Computed values

## Li2Zn2PAs [R3m], +2.4% biaxial strain in the (0001) plane
HSE06@PBE results
theoretical minimum vertical band gap: 1.447 eV

## Ti2N2O [Cmc21]
DFT (LDA) results
theoretical minimum vertical band gap: 2.064 eV

## GeS2 [I-42d], +1% axial strain in the [110] direction
HSE06@PBE results
theoretical minimum vertical band gap: 3.604 eV

## columbite TiO2, +0.5% axial strain in the [001] direction
vdW-DF-C09 results
theoretical minimum vertical band gap: 2.663 eV
expt.: unstrained TiO2 (anatase, I41/amd): smallest direct gap 3.98 eV (experiment quoted from earlier work)

## In2GaAlO6 [Cm], +1.6% axial strain in the [010] direction
HSE06@PBE results
theoretical minimum vertical band gap: 3.212 eV

## Y2PbTiO6 [R32]
DFT (PBE) results
theoretical minimum vertical band gap: 1.671 eV

## Ca3SnI8 [P3m1], fixed Pb3SnI8 cell
HSE06@PBE results
theoretical minimum vertical band gap: 2.855 eV

## Ga2AlN3 [P3m1]
DFT (LDA) results
theoretical minimum vertical band gap: 2.535 eV
expt.: Ga2AlN3 (alloy, P63mc): band gap 4.09 eV (film, photoluminescence peak)

## Sn2ZrTiO6 [P4/mmm], at 12 gigapascals
WC results
theoretical minimum vertical band gap: 1.041 eV

## C3Si [P3m1]
hybrid DFT (HSE06) results
theoretical minimum vertical band gap: 4.535 eV

## InTe [C2/m], +1.5% (001) biaxial strain, out-of-plane dimension fixed
r2SCAN+D3(BJ) results
theoretical minimum vertical band gap: 0.451 eV
expt.: unstrained InTe (tetragonal TlSe-type, I4/mcm): band gap 0.4 eV (77 K, scanning tunnelling spectroscopy)

## YLuO3 [R-3c], fixed LaLuO3 cell
DFT (PBEsol) results
theoretical minimum vertical band gap: 2.743 eV